DFT results

Crystal, Symmetry, System, Functional, Result, measured
Sr₂Se₃, "I4₁md, #109", -, BLYP, calculated smallest direct gap 0.420 eV, -
Hf3Pt2SSe9, P3m1, +0.5% uniaxial strain along [1-100], optB88-vdW, calculated smallest direct gap 0.923 eV, -
InAuTi, "F4̄3m, #216", in the unit cell of HfAuIn, DFT-HSE06, calculated smallest direct gap 1.073 eV, -
ZnMg₃O₄, "Cmmm, #65", -, AM05, calculated smallest direct gap 3.310 eV, -
RhAgCs₂H₆, "P3̄m1, #164", -, HISS, calculated smallest direct gap 4.067 eV; hole mass (harmonic mean over directions) 1.293 m_e; shear modulus (Hill average) 8.98 GPa; Young's modulus (Hill average) 23.36 GPa; elastic constant C11 29.97 GPa; elastic constant C12 12.25 GPa, -
AuScBaTe₃, "P2₁/m, #11", -, B1WC, calculated smallest direct gap 0.984 eV, -
Ge₅SSe₂Te₂, "Cm, #8", -, DFT-HSE06, calculated smallest direct gap 0.819 eV, -
zinc-blende BeS, -, -, QSGW, calculated smallest direct gap 7.858 eV, -
Ag2CdSnS4, I-42m, on the lattice of Ag2ZnSnS4, DFT-HSE06, calculated smallest direct gap 1.482 eV, -
SrRbSbCl₆, "P312, #149", in the unit cell of RbCaSbCl₆, AM05, calculated smallest direct gap 3.603 eV, -
Al₃InP₂As₂, "R3m, #160", under 2 GPa pressure, DD-PBE0, calculated smallest direct gap 2.505 eV, -
BiBa₂Cs₂Sb, "P4̄m2, #115", -, DFT-PBEsol, calculated smallest direct gap 0.661 eV, -
AlInP₂, "I4̄2d, #122", -3% isotropic strain within the (001) plane, DFT-PBEsol, calculated smallest direct gap 1.692 eV, "Al0.5In0.5P (alloy, F-43m): smallest direct gap = 2.69 eV (film, 5 K)"
BiSeO, I4/mmm, -, SG4, calculated smallest direct gap 0.504 eV, -
Zn₃Cd₂S₃Se₂, "R3m, #160", -, DFT-HSE06, calculated smallest direct gap 1.813 eV, -
NbTaLi₂O₆, "Imm2, #44", -, HISS, calculated smallest direct gap 4.937 eV, -